Computed values

| crystal | symmetry | case | method | remark | result | observed |
|---|---|---|---|---|---|---|
| Pb₂ZrTiO₆ | #25 | biaxial ε∥ = +1%, (001) plane | r²SCAN | doubtful | reciprocal of the direction-averaged inverse hole effective mass 0.574 mₑ | - |
| BiSbTe₃ | #160 | -2.25% (0001) biaxial strain, out-of-plane dimension fixed | CHGNet 0.3.0+D3(BJ) (machine-learned potential) | - | lowest ω_opt(Γ) (< 0 if imaginary) 23.59 cm^-1 | - |
| VSnS₂Se₂ | - | sheet | rSCAN | doubtful: it includes the strain energy of another functional's geometry | heat of formation -0.57 eV/atom | - |
| GaAlO3 | Cm | +2% biaxial strain in the (100) plane, other dimensions held | PBE | - | average in-plane stress (σxx + σyy)/2 (tensile > 0) 7.390 GPa | - |
| Na₃AuO | #221 | - | SCAN | - | Voigt–Reuss–Hill shear modulus 23.50 GPa; Hill-averaged Young's modulus 58.21 GPa; c11 75.73 GPa; c12 17.86 GPa; c44 20.43 GPa | - |
| NbWSe₂Te₂ | #187 | -0.5% uniaxial deformation along [112̄0] | rev-vdW-DF2 | - | c lattice constant 13.33 Å; ρ 8.161 g/cm3; average distance from each atom to its closest neighbor 2.671 Å; distance from tellurium to the closest atom in its first coordination shell 2.729 Å; first-shell Te bond distance (max.) 2.732 Å; average Poisson strain 0.115 % | - |
| CoPt₃Cu₂ | #156 | -4.5% (112̄0) biaxial strain, out-of-plane dimension fixed | revPBE | - | density of states N(E) averaged over approximately EF ± 0.2 eV 0.678 states/eV per atom; spin polarisation near the Fermi level -38.23 %; maximum spin magnetic moment on a single atom 1.764 μ_B | - |
| HfNi₂Si₂ | #139 | - | PBEsol | - | density of states N(E) averaged over approximately EF ± 0.2 eV 0.531 states/eV per atom | - |
| NaCaAsO₄ | #62 | - | PBE | - | ρ 3.241 g/cm3; average distance from each atom to its closest neighbor 1.901 Å; lattice constant a 11.61 Å; b 6.727 Å; c lattice constant 5.301 Å; average Ca-site bond length (6 nearest neighbors) 2.393 Å | a = 11.486, b = 6.662, c = 5.241 Å (173 K, diffraction, on the paper's own axes) |
| InGa₃P₃Sb | #25 | - | PW91 | doubtful: it includes the strain energy of another functional's geometry | heat of formation -0.27 eV/atom | - |
| HfWV₂O₈ | #47 | - | PBEsol | - | ρ 7.544 g/cm3; average distance from each atom to its closest neighbor 1.956 Å; lattice constant a 2.985 Å; b 6.541 Å; c lattice constant 6.676 Å; average V-site bond length (6 nearest neighbors) 1.994 Å | - |
| GaAl₂B₃N₆ | #8 | - | PBE | - | theoretical electronic band gap 4.20 eV | - |
| CuSn₄ | #139 | - | PET-OMat-S (machine-learned potential) | - | mean atomic volume 24.5 A^3/atom | - |
| ScHf₂Nb | #25 | biaxial ε∥ = -3%, (001) plane | PBEsol | - | first-shell Nb bond distance (max.) 3.197 Å; strain perpendicular to the (001) plane 2.950 % | - |
| PtNi₃Ge₄ | #26 | +1.5% uniaxial deformation along [100] | LDA | - | mean atomic volume 13.6 A^3/atom | - |
| Mn₅Se₈ | #12 | - | PBE | - | theoretical electronic band gap 0.00 eV | - |
| Li2PbSb2O7 | I4/mmm | - | PBEsol | - | ρ 6.668 g/cm3; average distance from each atom to its closest neighbor 2.045 Å; lattice constant a 3.969 Å; c lattice constant 18.23 Å; average Sb-site bond length (6 nearest neighbors) 1.991 Å | - |
| InBAs2 | R3m | on the lattice of InBP2 | PW91 | - | density of states N(E) averaged over approximately EF ± 0.2 eV 0.112 states/eV per atom | - |
| ordered TiSi₀.₇₅Ge₀.₂₅ | #10 | biaxial ε∥ = +2.4%, (001) plane | optB88-vdW | - | density of states N(E) averaged over approximately EF ± 0.2 eV 0.524 states/eV per atom | - |
| Ge₂SiC | #156 | biaxial ε∥ = +1.5%, (0001) plane | PBE | - | strain energy 4.474 meV atom⁻¹; average in-plane stress (σxx + σyy)/2 (tensile > 0) 2.880 GPa | - |
| HfZrO4 | P-4m2 | - | PBE | - | theoretical lowest direct bandgap 4.337 eV | - |
| δ′-NbN | P63/mmc | - | vdW-DF2 | - | c13 122.9 GPa; c33 535.6 GPa; c44 155.7 GPa; Voigt-Reuss-Hill Poisson ratio ν_VRH 0.240; longitudinal acoustic velocity (polycrystalline average) 7.906 km/s; speed of sound (shear waves, polycrystal) 4.626 km/s | NbN (hexagonal epsilon-NbN, P63/mmc): Poisson's ratio = 0.272 (ceramic, 300 K, ultrasonic interferometry), longitudinal speed of sound = 8.77 km/s (ceramic, 300 K, ultrasonic interferometry), transverse speed of sound = 4.91 km/s (ceramic, 300 K, ultrasonic interferometry) |
| GaAl₄PAs₄ | #160 | biaxial ε∥ = -2%, (0001) plane | GFN1-xTB (tight binding) | - | strain energy 7.877 meV atom⁻¹; average in-plane stress (σxx + σyy)/2 (tensile > 0) -2.949 GPa | - |
| BaSrNBr | #160 | - | PBEsol | - | static relative permittivity 19.4 | - |
| Ni₂CuSn | #156 | - | PBE | - | lattice constant a 4.240 Å; c lattice constant 10.40 Å; ρ 9.220 g/cm3; average distance from each atom to its closest neighbor 2.566 Å | - |
| ordered InP₀.₂₅Sb₀.₇₅ | #25 | - | PBE | - | lowest ω_opt(Γ) (< 0 if imaginary) 39.43 cm^-1 | - |
| ordered Sn₀.₅Ge₀.₅ | #44 | - | PET-MAD-S 1.6 (machine-learned potential) | - | mean atomic volume 29.1 A^3/atom | - |
| Hf₂ZrNbO₈ | #25 | biaxial ε∥ = -2.4%, (010) plane | PBE | - | mean atomic volume 10.8 A^3/atom | - |
| Ag2BiAsS4 | C2/m | - | HSE06 | - | theoretical electronic band gap 0.49 eV | - |
| PbBi | #12 | +0.5% uniaxial deformation along [100] | PET-OMAD-S (machine-learned potential) | doubtful: it relaxed to a cell whose proportions differ from the given one's by over 8% | mean atomic volume 33.0 A^3/atom | - |
| cubic perovskite CsSnF₃ | - | - | PBEsol | - | theoretical electronic band gap 1.34 eV | - |
| Mo3Ir | Pm-3n | - | PBEsol | - | lattice constant a 4.940 Å; ρ 13.22 g/cm3; average distance from each atom to its closest neighbor 2.543 Å; distance from molybdenum to the closest atom in its first coordination shell 2.470 Å; first-shell Mo bond distance (max.) 3.025 Å | a = 4.97 Å (experimental value quoted from ICSD 600761) |